Compound & Space group & Case & Functional & Theoretical direct gap E_g,dir [eV] & measured \\
\hline
Pb2CdSTe2 & P-3m1 & - & PBEsol & 0.641 & - \\
rock salt strontium monotelluride & - & -3% axial strain in the [001] direction & GW (G0W0 from PBE) & 3.392 & unstrained SrTe (Fm-3m): smallest direct gap = 3.6 eV (optical spectroscopy) \\
zinc blende cadmium(II) telluride & F-43m, No. 216 & biaxial ε_∥ = -2.4%, (001) plane & PBEsol & 0.615 & unstrained CdTe (F-43m): band gap = 1.5 eV (bulk) \\
zinc monoxide (ZnO) & F-43m, No. 216 & at 6 GPa & GW (G0W0 from PBE) & 1.926 & ZnO (zinc blende, F-43m) at ambient pressure: band gap = 3.27 eV \\
rock-salt BaS & Fm-3m & -1% biaxial strain in the (001) plane & HSE06@PBE & 3.092 & unstrained BaS (NaCl structure, Fm-3m): smallest direct gap = 3.94 eV (2 K, at X) \\
w-aluminium nitride & - & -2.25% axial strain in the [11-20] direction & GW (G0W0 from PBEsol) & 5.963 & unstrained AlN (adamantine, P63mc): band gap = 6.2 eV (300 K) \\
antifluorite Li2S & Fm-3m & -2% uniaxial strain along [111] & GW (G0W0 from PBE) & 6.135 & - \\
rock-salt CaTe & Fm-3m & -1% biaxial strain in the (001) plane & HSE06@PBE & 3.498 & - \\
AlB2N3 & I-4m2, No. 119 & biaxial ε_∥ = -0.8%, (001) plane & PBE0@PBE & 5.743 & - \\
InGaAlN3 & P3m1 & -1.6% biaxial strain in the (0001) plane & HSE06@PBE & 1.914 & - \\
ZB gallium monoarsenide & - & -1.2% axial strain in the [110] direction & r²SCAN & 0.908 & unstrained GaAs (F-43m): band gap = 1.42 eV (300 K, bulk) \\
vacancy-ordered double perovskite cesium hexaiodotellurate(IV) & - & - & LDA & 1.260 & - \\
KS2Y & R-3m, No. 166 & cell parameters taken from KBiS2 & PBE & 3.066 & - \\
ordered Sc0.5In0.5N & R-3m, No. 166 & - & r²SCAN & 1.923 & - \\
rock salt barium monotelluride & - & +2% equibiaxial strain in (001), other strain components zero & HSEsol & 2.660 & - \\
α-elemental boron & R-3m, No. 166 & -2.4% equibiaxial strain in (10-10), other strain components zero & PBEsol+D3(BJ) & 1.566 & B (amorphous): smallest direct gap = 2.08 eV (298 K, onset of direct absorption, tentative assignment, 0.37 um film, optical absorption) \\